Calculated properties

Q: What does mBJ give for monoclinic Al2Ga3N4P [Cm] (remark: doubtful)?
A: The hole conductivity effective mass (directional harmonic mean) is 0.445 mₑ.

Task: estimate the GGA-PBEsol result for orthorhombic Ag2PtPdSr2Ge4 [C222].
Answer: isotropic aggregate VP 3.960 km/s, aggregate shear-wave velocity VS 1.997 km/s and elastic-constant Debye temperature TD 245.2 K

Q: What does PBE0 give for Cd3Se2Te [P3m1] (remark: without LO-TO splitting)?
A: The top zone-centre optical mode is 196 cm^-1.

Q: What does PET-MAD-S 1.6 (machine-learned potential) give for In2GaAlSb3As [P1] (-1% biaxial strain in the (001) plane)?
A: The lowest optical-branch frequency at the BZ center (negative for an imaginary mode) is 50.54 cm^-1.

Task: estimate the HISS result for In4AlPAs4 [I-4m2].
Answer: theoretical minimum direct band gap 1.338 eV

Task: estimate the GGA-PBEsol result for monoclinic HgIn2Te2 [P2_1/m].
Answer: mean atomic volume 29.7 Å³ per atom

Q: What does revPBE0 give for tetragonal Ga4BAs5 [I-4m2] ([100] axis strained uniaxially by -1%)?
A: The theoretical bandgap is 1.83 eV.

Q: What does HSE06 give for NbZr5C6 [P-3m1]?
A: The theoretical bandgap is 0.00 eV.

Q: What does GGA-PBEsol give for monoclinic Li3BrICl [Cc] ((100) in-plane biaxial strain of -0.75%) (remark: without LO-TO splitting)?
A: The top zone-centre optical mode is 374 cm^-1.

Q: What does LDA give for cubic PdScAs [F-43m]?
A: The conduction-band effective mass is 0.63 mₑ.

Experiment gives unstrained Ga2Se2Te (I41md) a volume of 28.26 Å³/atom (diffraction).
Task: estimate the PET-OMat-S (machine-learned potential) result for Ga2Se2Te [I41md] (+1% uniaxial strain along [001]).
Answer: mean atomic volume 30.5 Å³ per atom

Q: What does HSE06 give for Ga3AlPBi3 [Amm2]?
A: The enthalpy of formation is -0.06 eV atom⁻¹.

Task: estimate the BEEF-vdW result for tetragonal Y3LaO [P4/mmm].
Answer: enthalpy of formation -1.14 eV atom⁻¹

Task: estimate the HSE06+D3 result for rhombohedral MgSiS3 [R-3].
Answer: theoretical minimum direct band gap 2.916 eV

Task: estimate the r²SCAN result for orthorhombic AlLa2Si2 [Immm].
Answer: crystal density 5.082 g/cm^3, mean NN distance 2.781 Å, length of lattice vector a 4.258 Å, b-axis length 5.810 Å, c 9.536 Å and Al-site bond length averaged over the 4 nearest neighbours 2.718 Å

Q: What does CAM-B3LYP give for monoclinic TlNa2KBrCl3 [Pm] ((001) in-plane biaxial strain of +1.5%)?
A: The lowest optical-branch frequency at the BZ center (negative for an imaginary mode) is 45.67 cm^-1.

Q: What does PET-OMat-S (machine-learned potential) give for tetragonal GaLi2LuS4 [I-4]?
A: The mean atomic volume is 22.6 Å³ per atom.

Q: What does HSE06 give for hexagonal CoTlCl3 [P6_3/mmc] ((10-10) in-plane biaxial strain of -1.6%) (remark: doubtful)?
A: The theoretical bandgap is 3.04 eV.

Q: What does PET-MAD-S 1.6 (machine-learned potential) give for La4Pd2Zn2BC [I4/mmm] (+2.4% uniaxial strain along [100])?
A: The mean atomic volume is 23.3 Å³ per atom.

Q: What does HSE06 give for cubic Y3MgN [Pm-3m]?
A: The Hill shear modulus is 48.52 GPa, the VRH-averaged elastic modulus E is 120.2 GPa, the elastic constant C11 is 120.9 GPa, the elastic constant C12 is 54.24 GPa, the elastic constant C44 is 62.40 GPa and the isotropic Poisson ratio (VRH) is 0.238.

Q: What does r²SCAN give for monoclinic AlGaCaSe2S2 [P2_1] ((010) in-plane biaxial strain of +1.6%)?
A: The elastic strain energy is 4.336 meV atom⁻¹ and the mean in-plane stress (negative in compression) is 1.730 GPa.

Task: estimate the GGA-PBEsol result for trigonal AlGaIn2P4 [P3m1] (under 4 GPa pressure).
Answer: mean atomic volume 21.7 Å³ per atom

Task: estimate the MS-B86bl result for rhombohedral AlNb2N [R-3m].
Answer: mean atomic volume 14.2 Å³ per atom

Task: estimate the GGA-PBEsol result for cubic Sc4NO3 [Pm-3m].
Answer: bulk modulus K 202 GPa